With r2SCAN+U, we obtain for Li₂Mn(CO₃)(PO₄) in P-1 a calculated minimum vertical gap between the valence and conduction bands of 1.59 eV.

Calculations on SrCaGe in Pnma with DFT-HSE06 yield a calculated minimum vertical gap between the valence and conduction bands of 0.88 eV.

Calculations on CrOF in Pmn2₁ with HSE06+D3 yield a calculated minimum vertical gap between the valence and conduction bands of 3.92 eV, a crystal density of 4.66 g/cm^3 and a signed distance to the hull of all other phases (positive above) of 85 meV per atom.

In the lab, BaTeO3 (P21/m) shows a smallest direct gap of 3.8 eV (powder, diffuse reflectance) and a band gap of 3.7 eV (powder, diffuse reflectance). Calculations on barium tellurite in P2₁/m with DFT-HSE06 yield a calculated minimum vertical gap between the valence and conduction bands of 3.88 eV and a calculated electronic band gap E_g with SOC included of 3.84 eV.

Calculations on SnVO₄ in P2/c with DFT-HSE06 yield a calculated minimum vertical gap between the valence and conduction bands of 2.53 eV, a crystal density of 6.07 g/cm^3 and a signed distance to the hull of all other phases (positive above) of 49 meV per atom.

Calculations on MgSb₂Te₄ in R-3m with DFT-HSE06 yield a calculated minimum vertical gap between the valence and conduction bands of 0.77 eV and a calculated electronic band gap E_g with SOC included of 0.46 eV.

Calculations on CaVTeO₆ in P-31c with r2SCAN+U yield a calculated minimum vertical gap between the valence and conduction bands of 1.29 eV.

Calculations on Cs2AgF4 in Cmce with DFT-HSE06 yield a calculated minimum vertical gap between the valence and conduction bands of 2.88 eV.